| formula | symmetry | system | method | remark | result | lab value |
|---|---|---|---|---|---|---|
| YTaO4 | P-4m2 | - | DFT (r2SCAN) | doubtful: it includes the strain energy of another functional's geometry | E<sub>f</sub> -3.36 eV/atom | YTaO4 (M' monoclinic, P2/c): formation enthalpy = -2067 kJ/mol, or -3.571 eV/atom (powder, 298 K, oxide melt solution calorimetry with literature oxide enthalpies) |
| ordered PdGe<sub>0.25</sub>Si<sub>0.75</sub> | Pm, monoclinic | - | DFT (PBEsol) | - | density of states within about 0.2 eV of the Fermi energy 0.262 states/eV per atom | - |
| IrSi | F-43m, cubic | at 12 GPa | PET-OMat-S (machine-learned potential) | - | volume per atom 17.8 A^3/atom | IrSi (Pnma) at ambient pressure: volume = 13.99 Å³/atom (diffraction) |
| HfVO<sub>4</sub> | Pc, monoclinic | -3% equibiaxial strain in (001) | DFT (PBEsol) | - | volume per atom 10.0 A^3/atom | - |
| GeSiCSn | R3m, rhombohedral | - | DFT (r2SCAN) | doubtful: it includes the strain energy of another functional's geometry | E<sub>f</sub> 0.28 eV/atom | - |
| InP | P-6m2, hexagonal | - | PET-OMAD-S (machine-learned potential) | - | compression modulus 70 GPa | InP (cubic, F-43m): bulk modulus = 71 GPa |
| Sc<sub>3</sub>NSe<sub>3</sub> | P-62m, hexagonal | uniaxially strained by +3% along [11-20] | CHGNet 0.3.0 (machine-learned potential) | - | volume per atom 20.4 A^3/atom | - |
| VSnS<sub>3</sub>Se | P3m1, trigonal | - | r²SCAN+rVV10 | - | magnetic moment per atom 0.18 Bohr magnetons per atom | - |
| In3As2Sb | I-4m2 | - | WC | - | volume per atom 30.6 A^3/atom | - |
| LiTaO<sub>3</sub> | R-3c, rhombohedral | uniaxially strained by -2.25% along [1-100] | PW91 | - | strain energy per atom 4.070 meV atom⁻¹; longitudinal stress in uniaxial tension (+) or compression (−) -5.412 GPa | - |
| Ga2TeSe | P-6m2 | -3% biaxial strain in the (0001) plane | PET-OMat-S+D3(BJ) (machine-learned potential) | - | strain energy per atom 15.61 meV atom⁻¹; average in-plane stress (tensile positive) -3.231 GPa | - |
| AgAlSSe | R3m, rhombohedral | +1.5% equibiaxial strain in (0001) | PET-OMAD-S+D3(BJ) (machine-learned potential) | without LO-TO splitting | maximum zone-center phonon frequency (no LO-TO splitting) 521 cm-1 | - |
| CoAgAl<sub>2</sub> | P4/mmm, tetragonal | - | DFT (PBE) | - | density of states within about 0.2 eV of the Fermi energy 0.308 states/eV per atom; average v<sub>F</sub> 6.859 10⁵ m/s; electron spin polarization in an energy window around E<sub>F</sub> 14.38 %; highest spin magnetic moment among all atomic sites 0.573 μ_B | - |
| half-Heusler TaRuSb | - | - | HSE06+SOC | - | computed E<sub>g</sub> 1.23 eV | - |
| ordered Zr<sub>0.5</sub>Ti<sub>0.5</sub>SSe | P3m1, trigonal | - | SevenNet-0+D3(BJ) (machine-learned potential) | - | elastic tensor component C<sub>44</sub> 9.61 GPa; Poisson's ratio (Voigt–Reuss–Hill average) 0.308 | - |
| H2CdGeO4 | Pm | -3% biaxial strain in the (001) plane | DFT (PBEsol) | - | effective mass of electrons 0.26 m_e | - |